Al2AsSb [P3m1], +1% uniaxial strain along [1-100] by PET-OMAD-S+D3(BJ) (machine-learned potential) => cell volume per atom 25.2 Å3/atom
Ti₃Nb₃Al₂C₄ [No. 164], +1% equibiaxial strain in (0001) by PBEsol => a 3.114 Å, c 18.51 Å, mass density 5.601 g/cm3, average nearest-neighbor distance ⟨dNN⟩ 2.254 Å, min. Ti–1NN distance 2.085 Å, d_max from Ti to its first coordination shell 2.191 Å
TiVGe₄ [No. 22], -1.6% strain applied along the [100] axis by PBE => cell volume per atom 15.3 Å3/atom
LiCuIn₂S₄ [No. 82] by PBE => heat of formation -0.72 eV per atom
Zr₂TiVC₄ [No. 47] by PBE => a 3.193 Å, lattice parameter b 4.479 Å, c 6.393 Å, mass density 5.981 g/cm3, average nearest-neighbor distance ⟨dNN⟩ 2.235 Å, min. C–1NN distance 2.228 Å
SbVSe4 [P-6m2] by MS2 => near-Fermi-level density of states (DOS, window half-width ≈ 0.2 eV) 0.324 states/eV per atom, spin polarization P close to the Fermi level 23.06 %, largest single-site spin moment (m_max) 1.169 μ_B
In3GaScN5 [R3m] by BLYP => hole eff. mass (directional harmonic avg.) 0.495 mₑ
epsilon-NbN [P63/mmc], started as P63/mmc by PBE => heat of formation -0.98 eV per atom [observed: NbN (phase not stated): formation enthalpy = -59 kcal/mol (298 K)]
KLaZr₂O₆ [No. 25] by PBE => cell volume per atom 14.5 Å3/atom
Hf₆S₁₀TeSe, sheet by HSE06 => conduction band minimum below the vacuum level 4.80 eV
WReO₆ [No. 65], with the lattice vectors of WMoO₆ by revTPSS => calculated bandgap 0.00 eV
WReS₂Se₂ [No. 6] by PBE+D3(BJ) => near-Fermi-level density of states (DOS, window half-width ≈ 0.4 eV) 0.384 states/eV per atom
Sr3Si2P4 [C2/c] by SevenNet-l3i5 (machine-learned potential) => compression modulus 47 GPa
NaH₂OCl [No. 63] by PBEsol => mass density 1.848 g/cm3, average nearest-neighbor distance ⟨dNN⟩ 1.490 Å, a 7.944 Å, lattice parameter b 8.367 Å, c 8.267 Å, ⟨d⟩ from the Na site to its 2 NNs 2.347 Å
indium bismuthide [No. 216], -1.6% equibiaxial strain in (110) by optB88-vdW => cell volume per atom 40.1 Å3/atom [observed: unstrained InBi (P4/nmm): volume = 29.88 Å³/atom (diffraction)]
Sn₃S₂Se₄ [No. 146] by LDA => calculated lowest direct bandgap 0.735 eV
Ta₅NbSb₂ [No. 115], +1% equibiaxial strain in (001) by PET-OMAD-S (machine-learned potential) => cell volume per atom 18.2 Å3/atom
Pt₃NiAl₄ [No. 146] by PET-OMat-S (machine-learned potential) => heat of formation -0.95 eV per atom
Ti₃CN₂ [No. 63] by r2SCAN => calculated bandgap 0.00 eV
alpha-quartz silica [No. 154], -4.5% equibiaxial strain in (0001) by GW (G0W0 from PBE) => calculated lowest direct bandgap 9.279 eV [observed: unstrained SiO2 (P42/mnm): optical gap = 8.75 eV (single crystal, 290 K, optical absorption threshold)]
BaHfO2S [P4/mmm] by HSE06@PBE => calculated bandgap 3.64 eV
PbZn₂SSe₂ [No. 164] by PBEsol => calculated bandgap 0.00 eV
ZrTiTaN₃ [No. 164], P3̄m1-type order, 0% pairs of dissimilar atoms by PET-MAD-S 1.6 (machine-learned potential) => heat of formation -1.64 eV per atom
Ga₂TeSe [No. 187], at 8 GPa by MACE-MPA-0+D3(BJ) (machine-learned potential) => cell volume per atom 23.0 Å3/atom
NaYZr₂O₆ [No. 38] by LDA (remark: doubtful: it includes the strain energy of another functional's geometry) => heat of formation -3.51 eV per atom
Sn₅Ge₇Si₄ [No. 156] by SCAN (remark: doubtful: it includes the strain energy of another functional's geometry) => heat of formation 0.14 eV per atom
LaYPt₄Si₄ [No. 65], -1% strain applied along the [100] axis by r2SCAN => d_max from Pt to its first coordination shell 2.745 Å, mean lateral strain ε_lat 0.436 %
SrCaSn₂O₆ [No. 225], at 7.5 GPa by PBE => electron band mass 0.23 mₑ
Hf₃Nb₂O₁₀ [No. 139] by r2SCAN => a 3.552 Å, c 24.93 Å, mass density 9.305 g/cm3, average nearest-neighbor distance ⟨dNN⟩ 2.166 Å, min. O–1NN distance 2.159 Å, d_max from O to its first coordination shell 2.515 Å
iron(II) oxide [No. 225], -1% equibiaxial strain in (001) by PBEsol => mass density 6.282 g/cm3, average nearest-neighbor distance ⟨dNN⟩ 2.103 Å, min. O–1NN distance 2.103 Å, d_max from O to its first coordination shell 2.147 Å, out-of-plane strain normal to (001) 1.045 % [observed: unstrained FeO (wüstite, Fm-3m): density = 5.9 g/cm³]
Li₆PBi [No. 187], +0.75% equibiaxial strain in (0001) by PET-OMAD-S (machine-learned potential) => min. optical phonon freq. at Γ (imag. as negative) 75.85 cm^-1
HfTaSi [Pnma] by PBEsol => mass density 12.46 g/cm3, average nearest-neighbor distance ⟨dNN⟩ 2.628 Å, a 6.914 Å, lattice parameter b 3.572 Å, c 8.363 Å, ⟨d⟩ from the Ta site to its 6 NNs 2.668 Å